First-principles data

HSE06 gives CoZrO3 (cobalt zirconium oxide) in R-3 a theoretical band-gap energy of 4.13 eV.

r2SCAN gives KYS2 in R-3m (on the lattice of KLaS2) a theoretical band-gap energy of 2.98 eV. In the lab, KYS2 (R-3m) shows a band gap of 4.01 eV (doped, band edge in photoluminescence excitation).

PBEsol gives Ga7Sb3As4 in R3m a theoretical band-gap energy of 0.00 eV.

HSE06 gives La2TaN3O in Immm a theoretical band-gap energy of 1.26 eV.

HSE06 gives the Ca-Au-Ga compound CaAuGa6 in P4/mmm a theoretical band-gap energy of 0.00 eV.

r2SCAN+D3(BJ) gives C4H6 in C2/m (-0.75% biaxial strain in the (001) plane) a theoretical band-gap energy of 5.21 eV.

r2SCAN gives BaSCl in C2/m a theoretical band-gap energy of 2.62 eV.

PBE0 gives the Mg-Nb-Fe-Al compound MgNbFeAl in F-43m (lattice parameters set to MgNbRuAl values) a theoretical band-gap energy of 1.65 eV.

PBEsol gives Mn4Fe3Pt in Fmmm (on the lattice of Mn4Fe3Ni) a theoretical band-gap energy of 0.00 eV.

HSE06+D3 predicts that α-CF4 (external pressure of 2 GPa) has a theoretical band-gap energy of 12.30 eV.

LDA gives MgSc2SiSe6 in R-3 a theoretical band-gap energy of 0.61 eV.

HSE06 predicts that LaIr2SnSi (lanthanum iridium tin silicide) in I4mm has a theoretical band-gap energy of 0.00 eV.